Ge substituting for Si in YIr2Si2 [I4/mmm] (1 in 10) was studied in r2SCAN+SOC, where its D(E) averaged from about 0.4 eV below to about 0.4 eV above EF equals 0.298 states/eV per atom.
Within MS2, niobium digermanide (NbGe2) [P3212] is found to have a D(E) averaged from about 0.4 eV below to about 0.4 eV above EF of 0.347 states/eV per atom.
ordered Ge0.125Sn0.875 [P-43m] was studied in PBE, where its D(E) averaged from about 0.4 eV below to about 0.4 eV above EF equals 0.115 states/eV per atom.
Within PET-OMAD-S (machine-learned potential), the SnPbSeTe(11-20) surface [R3m] (film thickness 4.4 Å) is found to have an E_surf of 0.24 J m-2.
Cadmium on the gallium site (CdGa) (site 3 of 4) in Ga3PAs2 [Cm] (x_Cd = 16.7%) was studied in r2SCAN, where its unit-cell edge length a equals 6.881 Å, its lattice constant b equals 11.95 Å, its c lattice constant equals 7.005 Å, its mean dopant–neighbour distance over the 4 closest atoms equals 2.571 Å and its ΔV_atom/V_atom equals 3.439 %.
Within PBEsol, Sn substituting for Ti in rhombohedral BaTiO3 [R3m] (under -3% of biaxial strain in the (0001) plane, 1 in 7) is found to have a unit-cell edge length a of 5.488 Å, a c lattice constant of 7.052 Å, a mean dopant–neighbour distance over the 6 closest atoms of 2.044 Å and a ΔV_atom/V_atom of 0.655 %.
Measurements on the (110) surface of GaAs (F-43m) find a surface energy of 0.73 J/m² (single crystal, (110) face, indentation bend fracture). The (110) surface of zinc-blende GaAs [F-43m] (10.2 Å film) was studied in LDA (remark: doubtful: it includes the strain energy of another functional's geometry), where its E_surf equals 0.79 J m-2.
Within PBE, the NiPd5(10-10) surface [P-3m1] (film thickness 7.2 Å) is found to have a mean nearest-neighbor separation of 2.628 Å, a separation of the film's two opposite outermost atomic planes of 6.306 Å and a smallest interatomic separation of 2.479 Å.
the Ta2BP(11-20) surface [R-3m] (film thickness 5.0 Å) was studied in r2SCAN+rVV10, where its D(E) averaged from about 0.2 eV below to about 0.2 eV above EF equals 0.526 states/eV per atom.
Within PBEsol, a neutral H interstitial in NiO [R-3m] (28-atom cell) is found to have a maximum atomic displacement in the host lattice of 0.329 Å.
An isolated sheet of ordered GaSe0.75S0.25 [Cm] (2 monolayers) was studied in r2SCAN+D3(BJ), where its mean nearest-neighbor separation equals 2.406 Å, its distance between the outermost atomic planes equals 12.80 Å and its average interlayer distance d equals 8.008 Å.
Ni3Sn-type Mg0.75Cd0.25 was studied in PBE, where its volume equals 21.8 Å³ per atom.
As measured, Na3Sb (hexagonal, P63/mmc) has a band gap of 1.1 eV (n-type photocathode). Magnesium on the sodium site (MgNa) (11-fold site) in hexagonal sodium antimonide [P63/mmc] (substituted fraction x = 1/18) was studied in PW91, where its calculated maximum bandgap in the neighbourhood of the Fermi energy equals 0.276 eV and its calculated ε(lowest unoccupied) − ε(highest occupied) equals 0.000 eV.
Within HSE06, neutral antisite sulfur on the molybdenum sublattice (SMo) in a sheet of molybdenum(IV) sulfide (MoS2) (in-plane strain εxx = εyy = -2.4%, 36 atoms per cell) (remark: doubtful) is found to have a calculated maximum bandgap in the neighbourhood of the Fermi energy of 0.811 eV.
ordered GaAs0.75P0.25 [P-43m] was studied in PBE+D3(BJ), where its volume equals 22.5 Å³ per atom.
A film with its surfaces parallel to the (110) planes of Al2NiCo (~8 Å thick, outermost Al replaced by In) was studied in PBE, where its calculated bandgap equals 0.00 eV.
In2GaB2AlAs6 [Cm] was studied in PET-MAD-S 1.6 (machine-learned potential), where its formation enthalpy equals -0.16 eV atom⁻¹.
A neutral I vacancy in BiSeI [Pnma] (24-atom cell) was studied in r2SCAN+D3(BJ), where its average displacement of first-nearest-neighbor atoms away from the defect site equals -0.116 Å and its maximum atomic displacement in the host lattice equals 0.186 Å.
A (010) film of CrMnAs2 (about 12 Å thick (on the ordered crystal's own axes)) was studied in PBEsol, where its unit-cell edge length a equals 3.249 Å, its lattice constant b equals 5.576 Å, its mean nearest-neighbor separation equals 2.350 Å and its distance between the outermost atomic planes equals 11.14 Å.
The neutral nitrogen vacancy (VN) (site 3 of 4) in ordered W0.125Mo0.875N [Pmm2] (relative to the pure elements, supercell of 32 atoms) was studied in r2SCAN, where its defect formation enthalpy ΔHf equals 1.52 eV.
Copper on the manganese site (CuMn) in Mn2CsP2 [I4/mmm] (x_Cu = 10%) was studied in PBEsol, where its D(E) averaged from about 0.4 eV below to about 0.4 eV above EF equals 0.698 states/eV per atom, its electron spin polarization in an energy window around EF equals -53.73 %, its cell spin magnetic moment equals 14.46 Bohr magnetons and its maximum local spin moment equals 2.256 Bohr magnetons.
Co substituting for Li in CsLiMoO4 [F-43m] (1 in 4) was studied in r2SCAN+rVV10, where its substitution energy equals 4.23 eV.
the ordered SnS0.5Se0.5(100) surface [Pmn21] (film thickness 4.1 Å) was studied in PBE, where its calculated bandgap equals 0.88 eV.
Within PBEsol, the tetragonal perovskite strontium hafnate(100) surface (film thickness 8.7 Å) (remark: doubtful: it includes the strain energy of another functional's geometry) is found to have an E_surf of 1.41 J m-2.
the vacancy-ordered double perovskite cesium hexachlorotitanate(111) surface (film thickness 5.9 Å) was studied in HSE06, where its VBM depth below vacuum equals 7.60 eV.
Experiment gives PdSe2 (Pbca) a volume of 21.20 Å³/atom (diffraction). Within LDA, pyrite palladium diselenide is found to have a volume of 18.8 Å³ per atom.
Within MACE-MPA-0 (machine-learned potential), the (010) surface of InGaAlAs3 [Imm2] (8.3 Å film) is found to have an E_surf of 0.52 J m-2.
Carbon on the nitrogen site (CN) in zirconium mononitride (ZrN) [P63/mmc] (x_C = 12.5%) was studied in PBEsol, where its D(E) averaged from about 0.4 eV below to about 0.4 eV above EF equals 0.261 states/eV per atom.
the In5AlAs6(010) surface [Cm] (film thickness 19.2 Å) was studied in PBEsol, where its E_surf equals 0.55 J m-2.
A (110)-oriented surface of sodium lanthanum oxide (NaLaO2) [I41/amd] (film thickness 8.5 Å) was studied in HSEsol, where its calculated Eg^dir equals 2.882 eV.
Within PBE, the gamma-cuprous chloride(110) surface (film thickness 7.5 Å) is found to have an E_surf of 0.06 J m-2.
WMo2C3 [R32] was studied in PBE, where its ρ0λ along c equals 36.70 10⁻¹⁶ Ω m² and its E_mix (ref. WC and MoC, both P-6m2) equals -0.385 meV per atom.